Calculated properties

Formula  Symmetry  System  Method  Mean atomic volume [Å³ per atom]  measured
Be4OTe3  P-43m  -  r²SCAN+D4  17.5  -
FeMn4RuTi6  I4/mmm  -  DFT (PBEsol)  12.9  -
N3OS2Sc6  C2/m  -  r²SCAN+rVV10  13.2  -
Cu3Pd  P6_3/mmc  -  DFT (LDA)  11.8  Cu3Pd (P4/mmm): volume = 12.50 Å³/atom (diffraction)
AlGaPoSe4  I-4  -  SCAN+rVV10  26.5  -
Au2HfMgSi2  P-6m2  -  MACE-MPA-0 (machine-learned potential)  17.5  -
CaCdSi2N4  I-4  -  SevenNet-0 (machine-learned potential)  12.3  -
Al3PSb2  P3m1  [0001] axis strained uniaxially by +1.6%  DFT (PBEsol)  26.4  -